Relaxed structures from a DFT study of interstitial Co in MgAl2O4 (Fd-3m)

They can include metastable forms and reference structures, such as a clean host or a free molecule. Learned potentials proposed many of the starting structures, and made any amorphous part.

A periodic cell (Al24CoMg12O48, charge +4, net moment 1 μB), relaxed in DD-RSH-CAM with forces of up to 0.11 eV/Å left:
85
Lattice="-8.0847 -4.0424 4.0424 -4.0424 4.0424 8.0847 -4.0424 8.0847 -4.0424" pbc="T T T"
Al -2.037 4.06 -2.008
Al -4.047 6.099 -2.003
O -5.98 6.196 -1.939
O -9.952 3.935 -0.096
O -4.182 6.244 -0.109
O -6.183 7.965 -0.135
Al -2.073 2.045 0.022
Al -8.068 3.935 0.008
Al -6.025 6.069 0.017
O -4.001 1.874 0.147
O -6.21 4.204 0.095
O -7.97 6.212 0.083
Mg -7.038 0.971 1.044
Mg -11.082 5.088 0.99
Mg -7.628 9.895 1.8
O -10.256 1.936 1.892
O -2.188 1.922 1.91
O -7.972 4.176 1.862
O -6.181 5.939 1.897
O -8.161 8.003 1.869
Al -2.006 0.05 2.037
Al -4.066 2.057 2.003
Al -6.065 4.046 2.019
Al -8.063 6.035 2.035
Al -10.123 8.042 2.001
O -5.948 2.153 2.141
O -9.941 6.17 2.128
Mg -4.501 -1.803 2.239
O -8.231 -0.09 2.169
O -3.968 0.089 2.17
O -4.157 3.916 2.177
O -12.272 3.959 2.153
Mg -9.07 3.014 3.007
Mg -5.091 7.12 2.995
O -9.868 7.946 3.843
O -8.24 -1.911 3.933
O -10.051 -0.104 3.938
O -5.919 3.887 3.944
O -8.128 6.218 3.891
Al -8.195 -0.023 4.045
Co -4.043 0.004 4.041
O -4.159 1.88 3.956
Al -6.104 2.023 4.022
Al -12.02 4.072 4.035
Al -4.061 4.157 4.031
Al -10.057 6.046 4.017
O -7.958 9.977 3.976
O -7.948 1.847 4.147
O -10.163 4.154 4.143
O -11.974 5.96 4.148
Al -8.035 8.067 4.144
O -5.945 0.126 4.173
O -6.18 8.221 4.171
Mg -10.941 8.989 4.941
Mg -7.051 5.052 5.035
Mg -11.144 1.035 5.074
O -7.942 0.09 5.928
O -3.938 3.924 5.915
O -11.983 4.14 5.912
O -10.198 5.963 5.919
O -6.15 1.896 5.978
Al -8.083 1.993 6.042
Al -10.092 4.032 6.046
Al -12.097 6.001 6.04
O -8 8.25 5.965
O -9.958 2.114 6.189
O -8.171 3.884 6.158
O -13.919 6.238 6.199
O -5.974 6.171 6.205
O -12.233 8.211 6.208
Mg -9.132 -1.038 7.09
Mg -9.121 7.082 7.088
Mg -5.23 3.145 7.182
O -9.992 3.913 7.952
Al -8.137 4.067 7.979
O -12.179 6.158 7.95
Al -10.172 2.01 8.053
O -8.214 2.157 8.147
Al -14.084 6.082 8.113
O -10.262 0.114 8.177
O -12.077 1.933 8.215
O -6.304 4.189 8.281
O -10.337 1.854 9.966
Al -10.107 0.004 10.104
Al -12.159 2.09 10.125

A periodic cell (Al24CoMg12O48, charge +4, net moment 3 μB), relaxed in DD-RSH-CAM with forces of up to 0.24 eV/Å left:
85
Lattice="-8.0847 -4.0424 4.0424 -4.0424 4.0424 8.0847 -4.0424 8.0847 -4.0424" pbc="T T T"
Al -4.04 6.086 -2.025
O -5.98 6.196 -1.95
O -9.958 3.939 -0.101
O -4.165 6.215 -0.13
O -6.055 7.967 -0.149
Al -2.083 2.05 0.007
Al -8.066 3.996 0.007
Al -5.993 6.022 0.003
Co -7.888 8.113 0.023
O -3.993 1.886 0.138
O -6.18 4.181 0.093
O -7.938 6.117 0.089
Mg -7.056 0.992 1.021
Mg -11.097 5.079 0.98
Mg -7.654 9.914 1.824
O -10.253 1.932 1.88
O -2.183 1.924 1.903
O -7.965 4.169 1.874
O -6.171 5.941 1.886
Al -1.967 0.048 1.984
Al -4.067 2.062 1.995
Al -6.062 4.061 2.001
Al -8.062 6.021 2.041
O -8.175 8.003 1.988
O -3.939 0.093 2.067
O -5.962 2.158 2.142
O -12.251 3.945 2.122
O -9.957 6.158 2.131
Al -10.151 7.986 2.093
O -8.229 -0.063 2.184
O -4.166 3.921 2.17
Mg -4.479 -1.795 2.251
Mg -9.094 3.027 3
Mg -5.085 7.1 3.009
O -8.236 -1.869 3.942
O -10.087 -0.093 3.932
O -5.947 3.935 3.938
O -8.147 6.194 3.896
O -9.907 7.918 3.88
O -4.185 1.994 3.962
Al -6.136 2.135 3.979
Al -12.076 4.058 4.038
Al -4.056 4.11 4.036
Al -10.067 6.01 4.043
O -7.974 9.985 3.963
Al -8.279 0.009 4.062
Al -8.036 8.062 4.07
O -5.92 0.127 4.192
O -7.963 1.862 4.152
O -10.184 4.137 4.153
O -11.981 5.95 4.155
O -6.175 8.221 4.159
Mg -10.952 8.972 4.971
Mg -11.163 1.042 5.08
Mg -7.073 5.069 5.056
O -7.958 0.088 5.936
O -6.121 1.821 5.896
O -3.945 3.939 5.93
O -11.995 4.125 5.925
O -10.201 5.944 5.933
O -8.003 8.24 5.922
Al -8.106 1.993 6.058
Al -10.101 4.022 6.056
Al -12.105 5.989 6.05
Al -6.097 8.106 6.052
O -9.969 2.106 6.196
O -8.159 3.87 6.183
O -13.93 6.24 6.196
O -5.968 6.186 6.198
O -12.243 8.215 6.21
Mg -9.142 -1.046 7.11
Mg -9.105 7.078 7.067
Mg -5.24 3.135 7.16
O -12.187 6.186 7.944
O -9.994 3.904 7.962
Al -8.135 4.063 8.046
Al -10.175 2.006 8.064
O -8.193 2.136 8.132
Al -14.081 6.089 8.107
O -10.258 0.119 8.194
O -12.07 1.917 8.229
O -6.272 4.202 8.245
O -10.328 1.876 9.989
Al -10.107 0.012 10.113
Al -12.155 2.11 10.127

A periodic cell (Al24CoMg12O48, charge +3), relaxed in DD-RSH-CAM with forces of up to 0.12 eV/Å left:
85
Lattice="-8.0847 -4.0424 4.0424 -4.0424 4.0424 8.0847 -4.0424 8.0847 -4.0424" pbc="T T T"
Al -4.039 6.098 -1.999
Al -6.051 8.105 -1.999
O -5.919 6.197 -1.934
O -9.942 3.989 -0.109
O -4.166 6.23 -0.105
O -6.063 7.986 -0.117
Al -2.076 2.035 0.017
Al -8.062 3.966 -0.009
Al -6.022 6.075 -0.005
O -4 1.863 0.142
O -6.207 4.203 0.091
O -7.946 6.249 0.109
Co -7.931 8.169 0.078
Mg -7.064 0.993 1.013
Mg -11.1 5.067 1.035
Mg -7.67 9.941 1.839
O -10.239 1.938 1.894
O -2.168 1.92 1.894
O -7.974 4.19 1.861
O -6.172 5.94 1.898
Al -4.053 2.038 2.006
Al -6.065 4.051 2.011
Al -8.055 6.061 2.035
O -8.134 8.042 1.975
Al -10.11 8.065 2.03
O -5.945 2.133 2.141
O -12.262 3.958 2.144
O -9.947 6.203 2.126
O -8.204 -0.126 2.154
O -3.938 0.11 2.214
O -4.161 3.9 2.151
Mg -5.248 -1.225 2.848
Mg -9.079 3.036 3.019
Mg -5.086 7.119 2.994
O -8.213 -1.926 3.915
O -10.051 -0.117 3.921
O -5.934 3.889 3.925
O -8.16 6.23 3.894
O -9.932 7.994 3.891
Al -8.204 -0.027 4.033
Al -6.083 2.026 4.015
O -4.123 1.983 3.979
Al -4.05 4.089 4.014
Al -10.088 6.069 4.034
O -7.952 10.012 3.991
O -7.935 1.84 4.133
Al -12.111 4.087 4.057
O -10.196 4.169 4.134
O -11.988 5.972 4.146
Al -8.062 8.092 4.102
O -5.872 0.102 4.152
O -6.178 8.22 4.174
Mg -7.073 5.056 5.009
Mg -11.075 9.095 5.036
Mg -11.153 1.026 5.057
O -7.931 0.087 5.893
O -6.112 1.897 5.943
O -3.956 3.96 5.93
O -11.996 4.168 5.936
O -10.197 5.955 5.934
Al -8.091 2 6.047
Al -10.112 4.042 6.025
Al -12.104 6.062 6.046
Al -14.098 8.077 6.045
O -7.983 8.243 5.952
O -8.188 3.905 6.131
Al -6.082 8.094 6.059
O -9.986 2.123 6.152
O -13.958 6.229 6.222
O -5.982 6.151 6.194
O -12.211 8.027 6.19
Mg -9.111 -1.036 7.072
Mg -9.114 7.088 7.072
Mg -5.246 3.142 7.198
Al -10.144 1.988 8.021
O -8.2 2.133 7.968
O -9.99 3.894 7.975
Al -8.139 4.037 7.978
O -12.204 6.17 7.981
Al -14.083 6.088 8.116
O -10.246 0.096 8.166
O -12.08 1.891 8.185
O -6.31 4.181 8.279
O -10.354 1.808 9.906
Al -12.202 2.01 10.082

A periodic cell (Al24CoMg12O48, charge +3, net moment 4 μB), relaxed in DD-RSH-CAM with forces of up to 0.14 eV/Å left:
85
Lattice="-8.0847 -4.0424 4.0424 -4.0424 4.0424 8.0847 -4.0424 8.0847 -4.0424" pbc="T T T"
Al -4.035 6.092 -2.012
O -5.927 6.199 -1.937
O -9.944 3.98 -0.114
O -4.161 6.212 -0.118
O -6.004 7.976 -0.127
Al -2.076 2.049 0.01
Al -8.063 3.988 -0.013
Al -6.006 6.02 -0.014
O -3.996 1.882 0.133
O -6.193 4.18 0.091
O -7.949 6.167 0.109
Co -7.795 8.213 0.124
Mg -7.072 1.001 1.011
Mg -11.1 5.066 1.021
O -10.241 1.935 1.886
O -2.168 1.92 1.899
O -7.967 4.172 1.87
O -6.172 5.937 1.888
Mg -7.71 9.992 1.897
Al -1.995 0.02 2
Al -4.059 2.05 1.987
Al -6.064 4.041 2.016
Al -8.062 6.029 2.041
Al -10.128 8.06 2.032
O -8.144 8.056 2.036
O -8.204 -0.122 2.149
O -3.947 0.119 2.144
O -5.941 2.127 2.144
O -4.162 3.905 2.145
O -12.258 3.951 2.127
O -9.946 6.196 2.12
Mg -5.241 -1.202 2.865
Mg -9.08 3.024 3.019
Mg -5.081 7.111 2.999
O -8.218 -1.923 3.916
O -10.042 -0.111 3.919
O -5.945 3.895 3.924
O -8.163 6.216 3.893
O -9.948 7.985 3.893
Al -8.185 -0.023 4.034
Al -6.097 2.029 4.017
O -4.13 2.044 4
Al -12.084 4.073 4.045
Al -4.054 4.076 4.016
Al -10.089 6.066 4.032
O -7.962 10.023 3.993
O -7.943 1.849 4.141
O -10.189 4.162 4.133
O -11.989 5.96 4.138
Al -8.066 8.087 4.078
O -5.923 0.105 4.159
O -6.178 8.22 4.167
Mg -7.078 5.053 5.02
Mg -11.085 9.088 5.032
Mg -11.144 1.023 5.058
O -7.943 0.091 5.904
O -6.114 1.9 5.949
O -3.961 3.973 5.944
O -11.997 4.158 5.929
O -10.203 5.949 5.928
O -7.985 8.243 5.936
Al -10.11 4.04 6.032
Al -12.108 6.056 6.041
Al -14.096 8.082 6.044
Al -8.096 2.005 6.056
Al -6.08 8.095 6.052
O -9.989 2.124 6.159
O -8.189 3.91 6.151
O -13.968 6.222 6.21
O -5.982 6.158 6.191
O -12.214 8.016 6.183
Mg -9.113 -1.03 7.077
Mg -9.11 7.081 7.053
Mg -5.266 3.157 7.2
Al -10.146 1.991 8.03
O -8.203 2.136 7.974
O -10.002 3.899 7.978
Al -8.15 4.044 8.013
O -12.206 6.179 7.973
Al -14.079 6.085 8.111
O -10.246 0.101 8.173
O -12.08 1.886 8.191
O -6.308 4.201 8.27
O -10.348 1.816 9.918
Al -12.198 2.017 10.085

A periodic cell (Al24CoMg12O48, charge -1), relaxed in DD-RSH-CAM with forces of up to 0.18 eV/Å left:
85
Lattice="-8.0847 -4.0424 4.0424 -4.0424 4.0424 8.0847 -4.0424 8.0847 -4.0424" pbc="T T T"
Al -4.006 6.065 -2.045
O -5.895 6.187 -1.959
O -5.87 7.955 -0.168
O -9.971 3.957 -0.106
Al -6.05 6.104 -0.066
O -4.11 6.177 -0.143
Al -2.044 1.977 -0.036
Al -8.064 4.083 -0.016
O -6.145 4.25 0.03
O -3.921 1.874 0.092
O -7.955 5.97 0.093
Mg -7.09 0.992 0.971
Mg -11.08 5.142 0.986
Mg -6.817 9.034 1.092
O -3.844 0.031 1.805
O -2.099 1.853 1.827
O -6.044 2.353 1.841
Al -1.967 -0.011 1.936
O -10.191 1.907 1.893
O -7.953 4.206 1.892
Al -5.987 4.163 1.895
O -6.141 6.003 1.857
Al -8.086 6.086 2.015
O -8.181 -0.13 2.149
Al -4.035 1.921 2.087
O -12.175 3.931 2.102
O -4.12 3.934 2.125
Al -10.268 8.018 2.158
O -8.137 7.956 2.155
O -9.976 6.104 2.271
Mg -5.058 -0.981 2.992
Mg -9.147 3.09 2.988
Mg -5.025 7.056 3.046
Al -6.382 2.239 3.619
O -5.947 3.975 3.845
O -8.277 -1.985 3.893
O -10.006 -0.143 3.902
O -3.64 2.213 3.923
Al -12.09 4.038 4.022
Al -3.966 4.012 4.035
O -8.149 6.175 3.954
O -9.977 7.906 4.005
Al -8.052 8.076 4.046
Al -8.115 -0.107 4.094
O -8.056 1.89 4.129
Al -10.07 6.033 4.101
O -7.929 9.98 4.144
O -10.211 4.144 4.194
O -12.014 5.941 4.183
O -6.131 8.207 4.153
O -6.336 -0.392 4.41
Co -4.96 0.903 4.357
Mg -11.082 0.998 5.037
Mg -11.107 9.125 5.021
Mg -7.062 5.031 5.058
O -3.925 4.135 5.935
O -7.94 8.197 5.944
O -8.135 0.069 6.007
O -12.02 4.16 5.959
O -10.204 5.932 5.981
Al -8.121 1.972 6.127
Al -10.109 4.02 6.085
Al -12.093 6.085 6.08
O -5.954 6.176 6.135
O -10.017 2.139 6.187
O -8.206 3.903 6.164
O -13.97 6.212 6.222
O -12.212 7.997 6.178
O -6.34 1.773 6.277
Mg -5.048 2.956 7.024
Mg -9.221 -1.088 7.132
Mg -9.071 7.076 7.087
O -8.264 2.141 8.016
O -10.005 3.927 7.965
O -12.22 6.21 7.973
Al -10.112 2.034 8.113
Al -8.059 4.018 8.055
O -6.151 4.124 8.116
Al -14.118 6.085 8.093
O -10.165 0.183 8.234
O -12.009 1.894 8.206
O -10.247 1.913 10.015
Al -10.087 0.028 10.115
Al -12.138 1.993 10.107
Al -14.124 4.032 10.1

A periodic cell (Al24CoMg12O48, charge -1), relaxed in DD-RSH-CAM:
85
Lattice="-8.0847 -4.0424 4.0424 -4.0424 4.0424 8.0847 -4.0424 8.0847 -4.0424" pbc="T T T"
Al -4.005 6.071 -2.046
O -5.894 6.192 -1.96
O -5.865 7.955 -0.173
Al -2.049 1.967 -0.054
O -9.973 3.966 -0.103
Al -6.05 6.109 -0.07
O -4.102 6.183 -0.144
Al -8.067 4.092 -0.013
O -6.147 4.263 0.023
O -3.918 1.87 0.09
O -7.958 5.984 0.096
Mg -7.093 0.987 0.963
Mg -11.078 5.174 0.973
Mg -6.787 9.036 1.086
O -3.85 0.052 1.837
O -2.084 1.848 1.807
O -6.047 2.365 1.803
Al -1.96 -0.011 1.933
O -10.194 1.909 1.888
O -7.955 4.211 1.89
Al -5.982 4.172 1.887
O -6.138 6.011 1.855
Al -8.084 6.085 2.017
O -8.189 -0.134 2.139
Al -4 1.945 2.08
O -12.166 3.938 2.098
O -4.11 3.936 2.114
O -8.142 7.961 2.145
Al -10.32 7.96 2.187
O -9.974 6.082 2.3
Mg -5.091 -0.951 3.024
Mg -9.154 3.094 2.982
Mg -5.025 7.057 3.05
Al -6.398 2.226 3.555
O -5.943 3.967 3.823
O -8.304 -2.005 3.872
O -10.011 -0.148 3.894
O -3.558 2.235 3.899
Al -12.084 4.039 4.021
Al -3.953 4.016 4.029
O -8.141 6.182 3.953
O -9.984 7.901 4.02
Al -8.056 8.079 4.047
Al -8.127 -0.123 4.091
O -8.066 1.885 4.125
Al -10.064 6.028 4.12
O -6.136 8.214 4.144
O -7.935 9.981 4.141
O -10.205 4.143 4.204
O -12.017 5.941 4.192
O -6.382 -0.487 4.449
Co -4.973 0.931 4.497
Mg -11.068 1.006 5.031
Mg -7.058 5.019 5.041
Mg -11.11 9.125 5.035
O -3.928 4.129 5.924
O -7.944 8.201 5.944
O -8.162 0.065 6.021
O -12.021 4.161 5.963
O -10.2 5.928 5.991
Al -8.109 1.968 6.115
Al -10.104 4.015 6.087
Al -12.094 6.088 6.087
O -5.965 6.173 6.118
O -6.308 1.727 6.233
O -10.01 2.143 6.191
O -8.194 3.895 6.162
O -13.972 6.222 6.225
O -12.21 8 6.186
Mg -5.053 2.951 7.018
Mg -9.069 7.079 7.095
Mg -9.257 -1.099 7.153
O -8.242 2.146 8.01
O -9.997 3.926 7.966
O -12.224 6.214 7.974
Al -10.099 2.039 8.116
Al -8.061 4.016 8.066
O -6.166 4.108 8.115
Al -14.121 6.093 8.092
O -10.148 0.208 8.246
O -12.006 1.895 8.201
O -10.249 1.926 10.021
Al -10.085 0.039 10.12
Al -12.144 1.991 10.098
Al -14.131 4.031 10.094
